Calculated properties

## RbCuO2 (space group Cmcm)
r²SCAN results
computed minimum direct band gap: 1.742 eV

## ZnTlAlSe3Te (space group P1), -1.5% biaxial strain in the (001) plane
HSE06 results
computed minimum direct band gap: 1.300 eV
energy difference ΔE with respect to the unstrained lattice: 2.403 meV atom⁻¹
mean in-plane stress σ∥ (positive = tensile): -0.930 GPa

## Mg2Si (space group Fm-3m), -2% biaxial strain in the (111) plane
LAK results
computed minimum direct band gap: 2.629 eV
measured: unstrained Mg2Si (antifluorite, Fm-3m): smallest direct gap = 2.27 eV (E0 transition at k = 0, tentative assignment, electroreflectance)

## CaMgAsH (space group P4/nmm)
HSE06 results
computed minimum direct band gap: 1.960 eV

## AgScGeS4 (space group I-4), on the lattice of AgAlGeS4
mBJ results
computed minimum direct band gap: 2.123 eV

## Zn2GeO4 (space group I-42m), on the lattice of Zn2SiO4
HSE06 results
computed minimum direct band gap: 4.117 eV
measured: unstrained Zn2GeO4 (R-3): band gap = 4.4 eV (powder, diffuse reflectance)

## KRhS2 (space group P-3m1)
vdW-DF-cx results
computed minimum direct band gap: 1.220 eV

## Cu2ZnSiSe2Te2 (space group Fmm2)
r²SCAN results
computed minimum direct band gap: 0.454 eV

## Ga2AlN3 (space group I-4m2), at 5 GPa
HSE06 results
computed minimum direct band gap: 3.947 eV
measured: Ga2AlN3 (alloy, P63mc): band gap = 4.09 eV (film, photoluminescence peak)

## Sr2HfS4 (space group I4/mmm)
HSE06 results
computed minimum direct band gap: 1.690 eV
median of the energy distribution of optical transitions: 6.168 eV

## SrThCl6 (space group R-3), +2.25% shear strain between [11-20] and [0001]
RS-DDH results
remark: doubtful: the k-points may have missed a band edge, or a crossing of bands
computed minimum direct band gap: 8.272 eV

## Na2Li2CaP2 (space group R-3m), -1.6% uniaxial strain along [1-100]
PBEsol results
computed minimum direct band gap: 1.252 eV

## MgCdGe2P4 (space group I-4), on the lattice of MgCdSi2P4
HISS results
computed minimum direct band gap: 2.214 eV

## MgZnO2 (space group Pmc21)
HSE06 results
computed minimum direct band gap: 3.845 eV
measured: MgZnO2 (alloy, P63mc): band gap = 4.5 eV (film)

## KSnS3 (space group P-1), -1.5% biaxial strain in the (001) plane
r2SCAN+D3(BJ)-ATM results
computed minimum direct band gap: 1.877 eV

## HgHfBr6 (space group R-3), on the lattice of HgHfCl6
r²SCAN results
computed minimum direct band gap: 2.046 eV

## NbRuP (space group F-43m)
LDA results
remark: doubtful: the gap is so narrow that the bands may be crossed or inverted
computed minimum direct band gap: 1.377 eV

## Bi6WO12 (space group R-3), +3% shear strain between [1-100] and [11-20]
HLE17 results
computed minimum direct band gap: 2.806 eV

## AgPbTeF (space group P4/nmm), at 3 GPa
HSE06 results
computed minimum direct band gap: 2.231 eV

## Na2LiRhCl6 (space group R3), -0.8% uniaxial strain along [0001]
HSE06 results
computed minimum direct band gap: 3.724 eV

## Cd6STe5 (space group C222)
r2SCANh results
computed minimum direct band gap: 1.569 eV

## CaPb2SnTe4 (space group P2/m)
WC results
computed minimum direct band gap: 0.557 eV

## Sn4PbTe5 (space group I4)
HISS results
remark: doubtful: the cell's symmetry or starting geometry may have kept it from a lower structure
computed minimum direct band gap: 0.465 eV

## Mg2Zn3Se4Te (space group Imm2), at 6 GPa
r²SCAN results
computed minimum direct band gap: 2.195 eV

## MgAu2SiSe4 (space group Pmn21)
r2SCAN+rVV10+SOC results
computed minimum direct band gap: 1.544 eV

## KNa4CuO2Se (space group P4/mmm)
HSE06 results
computed minimum direct band gap: 2.960 eV

## FeSi-type RuSi (space group P213), -3% biaxial strain in the (111) plane, other dimensions held
rSCAN results
computed minimum direct band gap: 0.334 eV
measured: unstrained RuSi (P213): band gap = 0.26 eV (electrical transport)

## BeMgZn2S4 (space group P-42m), -1% biaxial strain in the (100) plane
AM05 results
computed minimum direct band gap: 2.911 eV

## MgHgS2 (space group P3m1)
WC results
computed minimum direct band gap: 0.740 eV

## In3AlP3As (space group Amm2), -1.2% biaxial strain in the (010) plane
DD-RSH-CAM results
computed minimum direct band gap: 1.758 eV

## FrInO2 (space group I-42d), +2% uniaxial strain along [100], other dimensions held
DD-r2SCANH results
computed minimum direct band gap: 4.194 eV

## LaH2I (space group R-3m), +4.5% shear strain between [11-20] and [1-100]
rSCAN results
computed minimum direct band gap: 2.861 eV